DFT results

C5H4Se3 (Cmc21)
functional: r²SCAN+D4
density: 2.77 g/cm³
energy above competing phases: 249 meV/atom

ordered Rb0.5Na2.5As (#71)
functional: HSEsol
calculated band gap: 0.31 eV

Rb2MgSi4 (#216)
functional: DFT-r2SCAN
volume: 29.5 Å³ per atom

BaSrPb2O6 (#11)
functional: DFT-r2SCAN
net moment: 0.00 μB per atom

Li4Ni9B6 (C222)
functional: DFT-PBE
energy of formation: -0.30 eV per atom

SrCaP2Se6 (P-1)
functional: HSEsol
calculated least direct gap: 3.14 eV
density: 4.36 g/cm³
energy above competing phases: 3 meV/atom

M-YTaO4 (C2/c)
functional: DFT-HSE06
calculated least direct gap: 5.92 eV
experiment: band gap 5.0 eV (transmittance)

Sc2P3 (#31)
functional: DFT-r2SCAN
density: 3.26 g/cm³
energy above competing phases: 69 meV/atom
cohesive energy: 4.93 eV/atom
states at Fermi level: 0.10 per eV per atom

CaTa2O5Cl2 (#139)
functional: r²SCAN+rVV10
calculated band gap: 2.58 eV

Gd2CBr (#194)
functional: r²SCAN+rVV10
spin polarisation of a current along its best direction: 0.0 %
largest altermagnetic splitting: 0.00 eV
mean altermagnetic splitting: 0.000 eV
lead of the best altermagnetic order over the best other: -11.1 meV per magnetic atom

MnSeO3 (R3c)
functional: r²SCAN+U
calculated least direct gap: 3.48 eV

BaOs2O6 (#38)
functional: DFT-r2SCAN
calculated least direct gap: 0.56 eV

YbAuAs (#189)
functional: DFT-r2SCAN
energy of formation: -0.97 eV per atom

Hf2ZrO6 (#136)
functional: DFT-PBE
density: 7.77 g/cm³
energy above competing phases: 35 meV/atom
cohesive energy: 7.61 eV/atom

ThU2Se3S3 (#189)
functional: DFT-r2SCAN
density: 8.44 g/cm³
energy above competing phases: 32 meV/atom
cohesive energy: 5.56 eV/atom

Li2Ni3F8 (#186)
functional: r²SCAN+U
energy of formation: -2.54 eV per atom